First-principles data

According to PBEsol, orthorhombic PdPtGe2 (Pmc21) has a unit cell dimension a of 3.647 Å, a unit-cell edge length b of 6.135 Å, a c-axis length of 5.726 Å, a density of 11.58 g/cc, an average nearest-neighbor distance ⟨d_NN⟩ of 2.485 Å and a mean bond length at the Ge site for 6-fold coordination of 2.573 Å.

According to r2SCAN, chalcopyrite cadmium germanium diphosphide (I-42d) has a unit cell dimension a of 5.761 Å, a c-axis length of 10.83 Å, a density of 4.564 g/cc, an average nearest-neighbor distance ⟨d_NN⟩ of 2.393 Å and a min. internuclear distance of 2.336 Å. Experimentally, it has a = 5.741, c = 10.775 Å and a density of 4.48 g/cm³ (chalcopyrite).

At the r2SCAN+D3(BJ) level, monoclinic aluminium monoselenide (C2/m) shows a unit cell dimension a of 10.13 Å, a unit-cell edge length b of 3.752 Å, a c-axis length of 5.731 Å, a density of 3.358 g/cc, an average nearest-neighbor distance ⟨d_NN⟩ of 2.449 Å and a lattice parameter β (conventional cell) of 105.8 deg.

At the r2SCAN level, Pb at the Bi position in anti-ThCr2Si2-type La2BiO2 (1 in 5) shows a unit cell dimension a of 4.064 Å, a c-axis length of 14.37 Å, a ⟨d_NN⟩ (dopant site, 20-fold coordination) of 3.937 Å and a relative variation of the volume per atom of 0.673 %.

According to PBEsol, orthorhombic Sc3RuC4 (Immm) has a unit cell dimension a of 3.283 Å, a unit-cell edge length b of 4.465 Å, a c-axis length of 12.27 Å, a density of 5.246 g/cc, an average nearest-neighbor distance ⟨d_NN⟩ of 1.871 Å and a min. internuclear distance of 1.429 Å. In the lab, it shows a = 3.311, b = 4.489, c = 12.385 Å (293 K, X-ray diffraction, on the paper's own axes).

At the PBEsol level, vanadium at the Ti position (site 1 of 2) in rhombohedral WTi3C4 (R-3m) (8.33% V) shows a unit cell dimension a of 3.033 Å, a c-axis length of 29.85 Å, a ⟨d_NN⟩ (dopant site, 6-fold coordination) of 2.115 Å and a relative variation of the volume per atom of -0.713 %.

According to PBE, SnGe3 (P-4m2) has a unit cell dimension a of 4.231 Å and a c-axis length of 6.007 Å.

At the PBEsol level, Pb at the Al position in α-lithium aluminium oxide (R-3m) (under +1% of biaxial strain in the (0001) plane ({111} on the underlying cubic axes), 1 in 13) shows a unit cell dimension a of 2.831 Å, a c-axis length of 14.38 Å, a ⟨d_NN⟩ (dopant site, 6-fold coordination) of 2.215 Å and a relative variation of the volume per atom of 1.589 %.

At the PBEsol level, monoclinic ordered Li2Zr0.5Ti0.5O3 (C2) shows a unit cell dimension a of 5.224 Å, a unit-cell edge length b of 8.805 Å, a c-axis length of 5.186 Å and a lattice parameter β (conventional cell) of 111.6 deg.

According to r2SCAN, Ga substituting for Si in β-Y2Si2O7 (C2/m) (12.5% Ga) has a unit cell dimension a of 6.875 Å, a unit-cell edge length b of 9.088 Å, a c-axis length of 4.763 Å, a ⟨d_NN⟩ (dopant site, 4-fold coordination) of 1.815 Å and a relative variation of the volume per atom of 1.573 %.

According to PBE, GaAl3S6 (R3) has a unit cell dimension a of 6.107 Å and a c-axis length of 16.54 Å.

According to PBEsol, Ta2AgAl5 (P4/mmm) has a unit cell dimension a of 3.884 Å and a c-axis length of 8.559 Å.